La1 Sb1 Te1 [P4/nmm] was studied in DFT-PBE, where its length of lattice vector a equals 4.424 Å, its c-axis length equals 9.642 Å, its density equals 6.834 g/cc, its average nearest-neighbour interatomic distance equals 3.214 Å, its shortest Te nearest-neighbour distance equals 3.257 Å and its first-shell Te bond distance (max.) equals 3.388 Å. Experiment gives it a = 4.399, c = 9.566 Å (single crystal, 273 K, single-crystal X-ray diffraction).

Within MACE-MPA-0 (machine-learned potential), N2 Nb1 Ta1 [P3m1] is found to have a c44 of 42.02 GPa.

Within PBE+U, Cr1 F7 Mg1 Tl2 [Ima2] is found to have a length of lattice vector a of 10.75 Å, a length of lattice vector b of 8.453 Å and a c-axis length of 7.700 Å.

Al1 As6 Ga5 [C222] was studied in GFN1-xTB (tight binding), where its volume per atom equals 23.6 A^3/atom.

Mn1 Te1 [P6₃/mmc] (under biaxial strain of +1% in the (0001) plane) was studied in DFT-PBEsol (remark: doubtful), where its c-axis length equals 6.139 Å and its first-shell Mn bond distance (max.) equals 3.070 Å. Experiment gives unstrained Mn1 Te1 (NiAs type, P63/mmc) a = 4.132, c = 6.712 Å.

Within DFT-PBE, C8 Si7 Zr1 [P3m1] is found to have a calculated E_gap of 0.91 eV.

Within HSE06@PBE, lonsdaleite Si (under biaxial strain of -0.5% in the (101̄0) plane) is found to have a calculated direct band gap of 1.577 eV. As measured, unstrained Si (Fd-3m) has a smallest direct gap of 3.4 eV (298 K, at Γ).

Al1 Cd1 [R3̄m] was studied in PET-MAD-S 1.6 (machine-learned potential) (remark: doubtful: it relaxed to a cell whose proportions differ from the given one's by over 8%), where its volume per atom equals 18.9 A^3/atom.

Al1 As3 Ga2 [P4̄m2] (under biaxial strain of +4.5% in the (110) plane) was studied in PBE+D3(BJ), where its calculated E_gap equals 0.22 eV.

O1 Sb1 [Pm3̄m] was studied in DFT-PBE, where its B_0 equals 106 GPa.

Cd1 Cu3 O8 Si1 Sn1 [R3m] (under biaxial strain of -1% in the (0001) plane) was studied in DFT-PBEsol, where its magnetic moment equals 0.21 μB per atom.

An atomically thin sheet of S1 Se1 Ti1 (ε_yy = +2.4%, other strain components zero, y in-plane and ⊥ shortest lattice vector) was studied in MACE-MPA-0 (machine-learned potential), where its elastic strain energy equals 4.694 meV atom⁻¹ and its σ_2D (uniaxial, tensile positive) equals 1.725 N/m.